| compound | symmetry | system | observed | functional | remark | result |
|---|---|---|---|---|---|---|
| LiYPtSn | F-43m | - | - | sX-LDA | - | calculated band gap 0.33 eV |
| LaAg4Al2 | No. 139 | - | - | HSE06 hybrid DFT | - | calculated band gap 0.00 eV |
| ZnHOF | No. 160 | relaxed from the Cm phase | - | HSE06 hybrid DFT | - | calculated smallest direct gap 5.152 eV |
| zinc-blende BeSe | No. 216 | ε_biax = +3% in the (001) plane | BeSe (F-43m): highest zone-centre phonon = 501 cm⁻¹ (film, Raman scattering) | r2SCAN meta-GGA | without LO-TO splitting | highest zone-center phonon frequency 472 cm⁻¹ |
| Hf4SnPbAs6 | No. 121 | ε_biax = +1.6% in the (100) plane | - | SevenNet-l3i5 (machine-learned potential) | - | lowest optical phonon at the zone centre (negative if imaginary) 29.92 cm⁻¹ |
| CdAg3 | No. 187 | - | - | MS-PBEl | - | density of states within about 0.2 eV of the Fermi level 0.285 states/eV per atom |
| NaGdSe2 | No. 166 | -2.4% biaxial strain in (0001), no Poisson relaxation | - | mTASK | - | net magnetic moment 1.75 μB per atom |
| ordered ScAl0.75In0.25O3 | No. 2 | - | - | DFT (PBEsol) | - | bulk modulus 199 GPa |
| GaAl3As3P | Pmm2 | - | - | PET-MAD-S 1.6 (machine-learned potential) | - | formation energy -0.60 eV per atom |
| ordered Mg0.25Cd0.25Zn0.5 | No. 139 | - | - | PET-MAD-S 1.6 (machine-learned potential) | - | formation energy -0.01 eV per atom |
| Na2LiN9 | No. 12 | - | - | r2SCAN meta-GGA | - | density 1.921 g/cm³; mean distance to the nearest neighbour 1.474 Å; lattice constant a 5.966 Å; lattice constant b 10.61 Å; lattice constant c 5.081 Å; β of the conventional cell 105.8 ° |
| Zr2AlN3 | No. 71 | - | - | r2SCAN meta-GGA | - | volume 11.0 Å³ per atom |
| ordered Sn0.25Si0.75 | No. 156 | uniaxial strain ∥ [0001]: -2% | - | DFT (PBEsol) | - | calculated band gap 0.00 eV |
| TaRhRu | P63/mmc | - | - | MS-PBEl | - | density of states within about 0.2 eV of the Fermi level 0.449 states/eV per atom |
| RhGa2 | No. 140 | - | - | r2SCAN meta-GGA | doubtful | calculated band gap 0.00 eV |
| NiAu3 | No. 139 | - | - | r²SCAN+rVV10 | - | density of states within about 0.2 eV of the Fermi level 0.537 states/eV per atom; mean Fermi velocity 5.839 10⁵ m/s |